Compound  Symmetry  System  expt.  Method  Remark  net magnetic moment μ [μB/atom]
nickel indium oxide Ni2In2O5  #36  -  -  PBE+U  -  0.44
intermetallic Fe2MnPt3Ni2  #47  -  -  PW91  -  1.44
intermetallic Mn2Ir3Au3  #115  -  -  r2SCAN  -  1.02
CoTi  Pm-3m  on the lattice of CoGa  -  PBEsol  -  0.00
cesium sodium chromium fluoride Cs2NaCr3F12  #166  -  -  r2SCAN  -  0.50
intermetallic Ni5Pd3  #139  -  -  PBE  -  0.59
cobalt palladium germanide Co2PdGe  #225  at the lattice parameters of Co2NiGe  -  r2SCAN  -  0.69
chromium tungsten molybdenum nitride Cr2WMoN4  #25  biaxial ε∥ = -1.5%, (001) plane  -  PBEsol  -  0.16
V3Al  Pm-3n  on the lattice of V3Ga  -  PBE  -  0.26
MnHfO2Br2  Pmm2  +2.4% uniaxial strain along [010]  -  rev-vdW-DF2  -  0.00
titanium bismuth iron oxide TiBiFe2O6  #146  biaxially strained by +4.5% in the (0001) plane, cell otherwise fixed  -  PBEsol  -  0.01
intermetallic Mn2FePtCu4  #25  -  -  PBE  -  1.29
intermetallic Ni2AlFe  #123  under uniaxial strain of +1.5% in the [001] direction  -  PBE  -  0.83
lithium manganese gallium oxide Li2Mn3GaO8  #13  -  -  r2SCAN  -  0.71
D03 Fe3Ga  #225  -  -  PBE  -  1.70
Ni2SeTe  #164  at the lattice parameters of Cr2SeTe  -  PBEsol  -  0.05
intermetallic K6NiBi5  #59  -  -  PBE  -  0.00
ScLuTi2O6  P-3m1  +2.4% biaxial strain in the (10-10) plane  -  vdW-DF-C09  -  0.08
intermetallic YTiFe4  #216  at the lattice parameters of YHfFe4  -  PBEsol  doubtful  1.01
manganese aluminum arsenide Mn2AlAs3  #187  -  -  PBE  -  0.98
hexagonal FeGe  #191  -  FeGe (P213): net moment = 0.5 μB/atom (on a bulk sample)  PBEsol  -  0.62
VMoS2Se2  P3m1  +1.5% biaxial strain in the (0001) plane, other dimensions held  -  PBE+D3(BJ)  -  0.13
lithium iron fluoride Li3Fe2F7  #15  -  -  PBE+U  -  0.00
calcium vanadium fluoride CaV2F8  #139  -  -  r2SCAN  -  0.36
intermetallic Fe8Co5Ni3  #10  biaxial ε∥ = -0.8%, (001) plane  -  PBEsol  -  2.06
intermetallic FePt3Pd2  #47  at the lattice parameters of FePt3Ni2  -  PBE  -  0.60
FeCo2Ni  P2/m  -  -  PBEsol  -  1.59
iron scandium indium sulfide Fe2ScIn3S8  #166  biaxial ε∥ = -0.75%, (0001) plane  -  PBE  -  0.57
L11 CoPt  -  under uniaxial strain of -3% in the [0001] direction  unstrained CoPt (CuAu type, P4/mmm): saturation moment per atom = 1 μB (0 K, ordered state)  PBEsol  -  1.05
hafnium vanadium oxide HfV3O8  #6  -  -  LDA  -  0.25
niobium manganese silicide NbMnSi  #189  -  -  r2SCAN  -  0.97
intermetallic Gd2Zr3Ir3  #193  -  -  PBE+U  -  1.83